{"compound": "FeCuSiO₄", "space_group": "Pnma, No. 62", "method": "PBE+U", "enthalpy of formation [eV atom⁻¹]": -2.05}
{"compound": "Mn₂Hf", "space_group": "P6₃/mmc, No. 194", "method": "LAK", "remark": "doubtful: it includes the strain energy of another functional's geometry", "enthalpy of formation [eV atom⁻¹]": 0.44, "expt.": "formation enthalpy = -60.9 kJ/mol, or -0.2104 eV/atom (powder, high-temperature direct synthesis calorimetry)"}
{"compound": "Al₂AgCo", "space_group": "P4/mmm, No. 123", "method": "DFT-PBEsol", "enthalpy of formation [eV atom⁻¹]": -0.36}
{"compound": "Pt₃Cu₂", "space_group": "P3̄m1, No. 164", "method": "SevenNet-0 (machine-learned potential)", "enthalpy of formation [eV atom⁻¹]": 0.09}
{"compound": "InGaO3", "space_group": "R32", "method": "SCAN", "remark": "doubtful: it includes the strain energy of another functional's geometry", "enthalpy of formation [eV atom⁻¹]": -1.91}
{"compound": "Ti₂ScKO₆", "space_group": "P4/mmm, No. 123", "method": "DFT (r2SCAN)", "enthalpy of formation [eV atom⁻¹]": -3.08}
{"compound": "RuCoIrPdSi8", "space_group": "Pmm2", "method": "DFT-PBE", "remark": "doubtful: it includes the strain energy of another functional's geometry", "enthalpy of formation [eV atom⁻¹]": -0.32}
{"compound": "Al₅Ga₃As₈", "space_group": "P3m1, No. 156", "system": "P3m1-ordered, unlike-pair fraction 25%", "method": "DFT-PBE", "enthalpy of formation [eV atom⁻¹]": -0.43}